{"formula": "NaTi4BiO8", "sg": "R3m", "xc": "DFT (PBE)", "magnetic moment per atom [μB/atom]": 0.15}
{"formula": "LaYO3", "sg": "P-3m1", "case": "+1.2% biaxial strain in the (0001) plane", "xc": "DFT-LDA", "calculated direct gap E_g,dir [eV]": 3.628}
{"formula": "Cd7ZnTe8", "sg": "P3m1", "xc": "PBE+D3(BJ)", "reciprocal of the direction-averaged inverse hole effective mass [m0]": 0.178}
{"formula": "Zn2SSe", "sg": "P-4m2", "case": "+0.75% biaxial strain in the (110) plane", "xc": "GLLB-SC", "reciprocal of the direction-averaged inverse hole effective mass [m0]": 0.358}
{"formula": "HgZnSe2", "sg": "P3m1", "xc": "DFT (PBE)", "remark": "without LO-TO splitting", "highest optical phonon frequency at Γ [cm^-1]": 195}
{"formula": "Ba2BiNbO6", "sg": "Fm-3m", "experimental value": "Ba2BiNbO6 (double perovskite, R-3): band gap = 2.8 eV (film, 300 K, UV-vis-NIR absorption)", "xc": "r2SCAN meta-GGA", "calculated band-gap energy [eV]": 2.59}
{"formula": "InAlN2", "sg": "Pmc21", "case": "+1.6% biaxial strain in the (001) plane", "xc": "PET-OMat-S (machine-learned potential)", "energy difference ΔE with respect to the unstrained lattice [meV/atom]": 6.519, "average in-plane normal stress (+ tensile, − compressive) [GPa]": 4.835}
{"formula": "BeO", "sg": "F-43m", "experimental value": "BeO (bromellite, P63mc): highest zone-centre phonon = 1097 cm⁻¹ (Raman)", "xc": "DFT (PBE)", "remark": "without LO-TO splitting", "highest optical phonon frequency at Γ [cm^-1]": 703}
{"formula": "CdZnCl4", "case": "2D sheet, +1.2% biaxial strain in its plane", "xc": "HSE06@PBE", "VBM depth below vacuum [eV]": 8.91}
{"formula": "CsRbI8", "sg": "Pc", "xc": "DFT (PBE)", "remark": "doubtful", "effective mass of electrons [m0]": 1.26}
{"formula": "Au5CuSn2", "sg": "Pmm2", "xc": "DFT (PBE)", "D_calc [g cm⁻³]": 13.79, "average nearest-neighbor distance [Å]": 2.795, "a-axis length [Å]": 4.484, "unit cell dimension b [Å]": 6.182, "c-axis lattice parameter [Å]": 5.584, "average nearest-neighbor distance at the 12-coordinate Au site [Å]": 3.028}
{"formula": "Au3Cu3Sn2", "sg": "P-6m2", "case": "+2% biaxial strain in the (0001) plane", "xc": "r2SCAN meta-GGA", "atomic volume [Å³/atom]": 17.3}